First-principles data

At the rev-vdW-DF2 level, CaCuSb in P63/mmc shows a V/N of 23 Å³ per atom. Experiment gives CaCuSb (P63/mmc) a volume of 23.29 Å³/atom (diffraction).
At the HSE06 level, TiSnO4 in Cmmm shows a theoretical smallest direct gap of 3.40 eV and a theoretical band-gap energy (incl. SOC) of 3.40 eV.
At the r2SCAN level, UHTe in P-6m2 (remark: the magnetic order is undecided) shows a maximum local magnetic moment of 2.32 Bohr magnetons, a saturation magnetic polarisation J_s of 0.55 T and a magnitude of the spin polarization at the Fermi level of 95 %.
According to r2SCAN, Li3RhH4 in Cmcm has a bulk modulus K of 42 GPa.
According to r²SCAN's bands fitted to HSE06's (with spin-orbit coupling), Al2GeS in I-42d has an E_g of the adopted band structure in HSE06 with spin-orbit interaction of 1.74 eV.
According to r2SCAN, Tb5Ru2Te2 in Cmcm has a density ρ of 8.87 g/cc, a ΔE vs. competing phases of 36 meV/atom and a DOS(E_F) of 0.74 per eV per atom.
At the PBEsol with the coupling to phonons level, Hf3Os in I-42m shows a γ of 25.14 mJ/(mol K²).
At the r2SCAN level, Bi2Mg4O9 in P-3c1 shows a lattice thermal conductivity along the a axis at 300 K from the Boltzmann transport equation with r2SCAN of 7.49 W m-1 K-1, a phonon thermal conductivity along b at 300 K from r²SCAN Boltzmann transport calculations of 7.49 W m-1 K-1, a c-axis κ_lat at 300 K from first-principles Boltzmann transport (r²SCAN) of 9.07 W m-1 K-1, a phonon mean-free-path at a normalised accumulated thermal conductivity of 0.5 at 300 K (Peierls–Boltzmann equation, r²SCAN) of 94.7 nm, an isotopically pure average lattice thermal conductivity at 300 K (r2SCAN, BTE) of 8.09 W m-1 K-1 and a Γ_4ph/Γ_total of heat-carrying phonons at 300 K (r2SCAN, BTE) of 2.9 %.
According to HSE06, on the structure from r²SCAN+rVV10, of the electrons alone, at long wavelengths, MgSn2O5 in Cmcm has a Δn (HSE06) of 0.036 and a HSE06 refractive index of 1.834.
At the r²SCAN+rVV10 level, the (130) face of Bi3GeS6 in Cmc21 (remark: perhaps lowered by a distortion) shows an E_surf of 0.3 J/m^2.
At the PBEsol, for the best-conducting or the mean polarisation level, Hf3O in R-3c (wavelength: 555, thickness: 200) (remark: above a zero of ε1 at 0.32 eV that is too damped to count) shows a lowest plasmon resonance energy (max-conductivity or avg. polarization) of 14.52 eV.
At the r2SCAN level, ordered CuTe0.25S0.75 in Pmn21 shows an E_f of -0.2 eV per atom.
According to r2SCAN, A15 Ta3Sb has a density ρ of 15.08 g/cc, a ΔE vs. competing phases of -7 meV/atom, a cohesive energy of the solid of 6.77 eV per atom and a DOS(E_F) of 0.30 per eV per atom.
At the r²SCAN+rVV10 level, Cu2BeSnTe4 in I-4 shows a maximum directional lattice thermal conductivity at 300 K from the Boltzmann transport equation with r2SCAN of 9.79 W m-1 K-1.
According to r²SCAN+rVV10, Ba2CdAs2 in Cmc21 has a lattice thermal conductivity along the a axis at 300 K from the Boltzmann transport equation with r2SCAN of 2.12 W m-1 K-1, a phonon thermal conductivity along b at 300 K from r²SCAN Boltzmann transport calculations of 1.03 W m-1 K-1, a c-axis κ_lat at 300 K from first-principles Boltzmann transport (r²SCAN) of 1.49 W m-1 K-1, a phonon mean-free-path at a normalised accumulated thermal conductivity of 0.5 at 300 K (Peierls–Boltzmann equation, r²SCAN) of 31.9 nm, an isotopically pure average lattice thermal conductivity at 300 K (r2SCAN, BTE) of 1.55 W m-1 K-1 and a Γ_4ph/Γ_total of heat-carrying phonons at 300 K (r2SCAN, BTE) of 5.0 %.
At the r2SCAN level, the (110) face of YTa2N4 in Cmcm shows an E_surf of 1.7 J/m^2.